rhombohedral Hf₂Ti₂CN₃ (R-3m, #166) was studied in SevenNet-l3i5 (machine-learned potential), where its volume equals 10.9 Å³ per atom.
rhombohedral Hf₂Zr₂C₃N (R-3m, #166) (-2.4% biaxial strain in the (0001) plane) was studied in LAK, where its density of states within about 0.2 eV of the Fermi level equals 0.145 states/eV per atom.
hexagonal ordered Ta₀.₂Nb₀.₈N (P-6m2, #187) (+2% uniaxial strain along [11-20]) was studied in PET-OMat-S (machine-learned potential), where its volume equals 11.2 Å³ per atom.
Within GGA-PBEsol, zinc-blende InP (F-43m) is found to have a volume of 25.3 Å³ per atom. As measured, InP (F-43m) has a volume of 25.27 Å³/atom (diffraction).
tetragonal ordered Hf₀.₅Ti₀.₅N (P4/mmm, #123) was studied in PET-OMat-S (machine-learned potential) (remark: without LO-TO splitting), where its top optical phonon equals 533 cm⁻¹.
Within r²SCAN, a sheet of Mo2S3Te (+1.5% biaxial strain in its plane) is found to have an electron affinity of 4.32 eV.
rhombohedral LaScAl₂O₆ (R32, #155) was studied in GGA-PBE, where its density equals 5.267 g/cm³, its mean distance to the nearest neighbour equals 1.977 Å, its lattice constant a equals 5.296 Å, its lattice constant c equals 13.00 Å and its mean distance from the Sc site to its 3 nearest neighbours equals 2.105 Å.
Within PBE+D2, fcc Fe (Fm-3m, #225) is found to have a volume of 9.9 Å³ per atom. In the lab, it shows a volume of 11.89 Å³/atom (diffraction).
monoclinic IrPtSi₂ (P2₁/m, #11) (-1.5% biaxial strain in the (001) plane) was studied in GGA-PBE, where its longest distance from Ir to its first shell of neighbours equals 3.043 Å and its strain normal to the (001) plane equals 1.305 %.
Within PET-OMAD-S (machine-learned potential), monoclinic ordered GaP₀.₂₅As₀.₅Sb₀.₂₅ (Cm, #8) is found to have an energy of formation of -0.26 eV per atom.
cubic spinel ZnIn₂O₄ (+2% uniaxial strain along [110]) was studied in GGA-PBEsol, where its energy relative to the unstrained cell equals 2.425 meV/atom and its uniaxial stress, positive in tension equals 3.208 GPa.
Within LDA, monoclinic Li₆S₂HI (C2, #5) (+3% biaxial strain in the (001) plane) is found to have a calculated smallest direct gap of 3.529 eV.
tetragonal NaAlSi (P4/nmm, #129) (+1.5% uniaxial strain along [001]) was studied in PET-MAD-S 1.6 (machine-learned potential) (remark: without LO-TO splitting), where its top optical phonon equals 399 cm⁻¹.
Within SevenNet-l3i5 (machine-learned potential), orthorhombic ordered Cd₀.₂Hg₀.₈S (Imm2, #44) is found to have a volume of 27.0 Å³ per atom.
Within GGA-PBE, BaTiO3 (Amm2) (-4.5% biaxial strain in the (010) plane, other dimensions held) is found to have a mean distance to the nearest neighbour of 2.050 Å, a shortest distance from Ba to its first shell of neighbours of 2.693 Å and a longest distance from Ba to its first shell of neighbours of 2.906 Å.
orthorhombic Rb₂Ni₃S₄ (Fmmm, #69) (-2.25% uniaxial strain along [010], other dimensions held) was studied in GGA-PBEsol, where its mean electron mass equals 1.04 electron masses.